DFT results

| Compound | Space group | Theory | Result | experiment |
|---|---|---|---|---|
| AgSn2 | R-3m | LDA+SOC | DOS near E_F (about ±0.2 eV) 0.458 states/eV per atom | - |
| Nb3MoAl2C2 | P3m1 | HSE03 | DOS near E_F (about ±0.2 eV) 0.331 states/eV per atom | - |
| MoPtNi2 | I4/mmm, #139 | DFT (LDA) | DOS near E_F (about ±0.2 eV) 0.818 states/eV per atom; average electron speed at the Fermi level 3.410 10⁵ m/s | - |
| wolfram (W) | Im-3m, #229 | MS2 | DOS near E_F (about ±0.2 eV) 0.447 states/eV per atom; average electron speed at the Fermi level 8.162 10⁵ m/s; direction-averaged Drude plasma frequency 7.598 eV; directionally averaged resistivity–mean free path product 8.355 10⁻¹⁶ Ω m² | plasma energy = 6.41 eV (Drude fit by eye to infrared optical constants); W (Im-3m): product of resistivity and mean free path = 10.1 10⁻¹⁶ Ω m² (film, by Fuchs' model, Fuchs-Sondheimer fit of resistivity against thickness) |